Computed values

compound, space group, case, theory, result, experimental value
CaO, I4/mmm, "Y substituting for Ca, under +3% of biaxial strain in the (001) plane, 1 in 16", PBE, lattice constant a 3.524 Å; lattice constant c 4.738 Å; mean distance from the doped site to its 6 nearest neighbours 2.363 Å; change in volume per atom -0.251 %, -
monoclinic Br4CoNi, "C2/m, #12", -, rev-vdW-DF2, lattice constant a 12.34 Å; lattice constant b 3.607 Å; lattice constant c 6.369 Å; density 5.196 g/cm³; mean distance to the nearest neighbour 2.536 Å; β of the conventional cell 99.62 °, -
hexagonal beryllium fluoride, "P6_222, #180", -, r²SCAN, lattice constant a 4.864 Å; lattice constant c 5.335 Å; density 2.143 g/cm³; mean distance to the nearest neighbour 1.545 Å; shortest distance between two atoms 1.545 Å, "a = 4.9, c = 5.38 Å (diffraction); BeF2 (amorphous): density = 1.986 g/cm³ (298 K)"
ScInN2, P4/mmm, -, PBEsol, lattice constant a 3.214 Å; lattice constant c 4.597 Å, -
rhombohedral Sb2Se2Te, "R-3m, #166", -, PBE+D3(BJ), lattice constant a 4.103 Å; lattice constant c 28.53 Å; density 6.336 g/cm³; mean distance to the nearest neighbour 2.876 Å; mean spacing of the layers 9.511 Å, a = 4.115 Å (tetradymite type)
orthorhombic ordered Hf0.5Ti0.5Si, "Pmc2_1, #26", -, PBE, lattice constant a 3.719 Å; lattice constant b 5.143 Å; lattice constant c 6.748 Å, -
ThCr2Si2-type As2BaRh2, "I4/mmm, #139", "Cs_Ba center, substituted fraction x = 1/5", r²SCAN, lattice constant a 4.047 Å; lattice constant c 13.32 Å; mean distance from the doped site to its 20 nearest neighbours 3.751 Å; change in volume per atom 1.858 %, -
CuAu-ordered Ga0.5Al0.5N, "P-4m2, #115", -, PBEsol, lattice constant a 3.143 Å; lattice constant c 4.425 Å, -